Calculated properties

Q: What does DFT-r2SCAN give for Al2ReO3(CN)3 (R3)?
A: The average volume per atom is 11.9 A^3/atom.

Experimentally, Tl3VS4 (I-43m) has a volume of 26.41 Å³/atom (diffraction).
Q: What does r2SCAN+rVV10 give for thallium vanadium sulfide (Tl3VS4) (I-43m)?
A: The average volume per atom is 26.4 A^3/atom.

Task: estimate the DFT-r2SCAN result for Sc2W3Ir3 (P4/mmm).
Answer: average volume per atom 16.4 A^3/atom

Task: estimate the DFT-PBEsol result for Li4YbAs2 (R-3m).
Answer: average volume per atom 17.0 A^3/atom

Task: estimate the DFT-r2SCAN result for LuCoZnGa4 (Cmmm).
Answer: average volume per atom 16.3 A^3/atom

Task: estimate the DFT-r2SCAN result for Sr4Fe2Ti2O11 (Cc).
Answer: average volume per atom 12.7 A^3/atom

Task: estimate the DFT-PBE result for CrSeCl (F-43m).
Answer: average volume per atom 22.7 A^3/atom

Task: estimate the DFT-r2SCAN result for V2CN (P6_3/mmc).
Answer: average volume per atom 8.7 A^3/atom

Q: What does DFT-r2SCAN give for Y5Ir2 (C2/c)?
A: The average volume per atom is 26.4 A^3/atom.

As measured, LiBO2 (P21/c) has a volume of 9.26 Å³/atom (diffraction).
Task: estimate the DFT-r2SCAN result for lithium metaborate (LiBO2) (C222).
Answer: average volume per atom 7.0 A^3/atom

Task: estimate the DFT-PBE result for MnCoH (P4/mmm).
Answer: average volume per atom 8.2 A^3/atom

Q: What does DFT-r2SCAN give for Lu2Th3C (R-3m)?
A: The average volume per atom is 26.1 A^3/atom.

Q: What does DFT-r2SCAN give for MgCoGe (P4/nmm)?
A: The average volume per atom is 15.2 A^3/atom.

Experimentally, TlV5Se8 (C2/m) has a volume of 19.62 Å³/atom (diffraction).
Task: estimate the DFT-r2SCAN result for TlV5Se8 (Cm).
Answer: average volume per atom 21.3 A^3/atom

Q: What does r2SCAN+U give for MnTaO3F (C2/m)?
A: The average volume per atom is 12.2 A^3/atom.

Q: What does DFT-r2SCAN give for SmZn3N3 (P3m1)?
A: The average volume per atom is 14.2 A^3/atom.

Task: estimate the DFT-r2SCAN result for PbSn2F6 (P-1).
Answer: average volume per atom 19.0 A^3/atom

As measured, Ca2In (Pnma) has a volume of 32.53 Å³/atom (diffraction).
Task: estimate the DFT-PBE result for Ca2In (Pnma).
Answer: average volume per atom 32.4 A^3/atom

As measured, SnNbS2 (P63/mmc) has a volume of 20.78 Å³/atom (diffraction).
Task: estimate the r2SCAN+rVV10 result for SnNbS2 (P6_3/mmc).
Answer: average volume per atom 20.9 A^3/atom

Task: estimate the r2SCANh result for Li5NCl2 (R-3m).
Answer: average volume per atom 13.4 A^3/atom

Q: What does r2SCAN+rVV10 give for LaSbAs (Cmce)?
A: The average volume per atom is 27.5 A^3/atom.

In the lab, LuOI (P4/nmm) shows a volume of 22.80 Å³/atom (293 K, diffraction).
Task: estimate the r2SCAN+rVV10 result for lutetium oxyiodide (LuOI) (Pmmn).
Answer: average volume per atom 25.3 A^3/atom

Task: estimate the r2SCAN+rVV10 result for bromine monofluoride (BrF) (Cmc2_1).
Answer: average volume per atom 22.4 A^3/atom

Task: estimate the r2SCAN+rVV10 result for K2Cu3SiF12 (Pn-3m).
Answer: average volume per atom 13.0 A^3/atom